Simulation summary

formula  symmetry  system  method  result  experiment
CrB-type calcium monosilicide  -  -  PET-OMAD-S (machine-learned potential)  G_Hill 41.01 GPa; modulus of elasticity (Hill average) 98.13 GPa; Poisson's ratio (Voigt–Reuss–Hill average) 0.197; longitudinal sound speed in the polycrystalline material 6.644 km s⁻¹; transverse wave speed c_T in a polycrystalline solid 4.083 km s⁻¹; elastic Debye temperature θ_D 471.7 K  -
2H-LiNbS2  P63/mmc, #194  -  PBEsol  G_Hill 62.97 GPa; modulus of elasticity (Hill average) 152.6 GPa; elastic constant C11 204.6 GPa; elastic constant C12 54.07 GPa; elastic constant C13 40.00 GPa  -
trigonal PdTe2 (palladium ditelluride)  P-3m1, #164  -  PET-OMAD-S (machine-learned potential)  G_Hill 27.99 GPa; modulus of elasticity (Hill average) 74.77 GPa; elastic constant C11 130.9 GPa; elastic constant C12 52.87 GPa; elastic constant C13 58.11 GPa; elastic constant C33 91.03 GPa  -
O3-NaRhO2  R-3m, #166  -  PBEsol  G_Hill 70.26 GPa; modulus of elasticity (Hill average) 178.6 GPa; elastic constant C11 282.6 GPa; elastic constant C12 92.40 GPa; elastic constant C13 75.26 GPa; elastic constant C33 163.2 GPa  -
zinc-blende indium(III) antimonide  F-43m, #216  -  PET-OMAD-S (machine-learned potential)  G_Hill 23.50 GPa; modulus of elasticity (Hill average) 60.74 GPa; elastic constant C11 69.65 GPa; elastic constant C12 38.18 GPa; elastic constant C44 30.76 GPa; highest Γ-point phonon frequency of the simulation cell 175.5 1/cm  shear modulus 22.1 GPa (isotropic average of measured elastic constants), Young's modulus 61.9 GPa (zincblende, isotropic polycrystal average), C11 67 GPa (zincblende, single crystal, 298 K, adiabatic), C12 36.5 GPa (single crystal, 298 K, adiabatic), C44 30.2 GPa (cubic ZnS structure)
Sc2SeN  P4/mmm  -  PBEsol  G_Hill 88.22 GPa; modulus of elasticity (Hill average) 215.1 GPa; highest Γ-point phonon frequency of the simulation cell 425.1 1/cm; Poisson's ratio (Voigt–Reuss–Hill average) 0.219; longitudinal sound speed in the polycrystalline material 7.085 km s⁻¹; transverse wave speed c_T in a polycrystalline solid 4.249 km s⁻¹  -
tetragonal AlBAs2  P-4m2, #115  +1% uniaxial deformation along [100]  PBEsol  G_Hill 61.52 GPa; modulus of elasticity (Hill average) 151.4 GPa; strain energy 0.888 meV/atom; σ (uniaxial, tension positive) 1.597 GPa; Poisson's ratio (Voigt–Reuss–Hill average) 0.230  -
trigonal molybdenum vanadium carbide MoVC2  P-3m1, #164  -  PET-OMAD-S (machine-learned potential)  G_Hill 216.8 GPa; modulus of elasticity (Hill average) 530.2 GPa; elastic constant C11 548.5 GPa; elastic constant C12 147.4 GPa; elastic constant C13 198.6 GPa; elastic constant C33 715.6 GPa  -